Calculated properties

Crystal, Symmetry, measured, Functional, Atomic volume [Å3/atom]
CrOsTa2, Fm-3m, -, r2SCAN, 15.3
BRh3Sc, Pm-3m, volume 13.56 Å³/atom (diffraction), PBE, 14.0
As3Li7Pt2, Imm2, -, r2SCAN, 13.9
I6LiRb2Rh, Fm-3m, -, r2SCAN, 37.0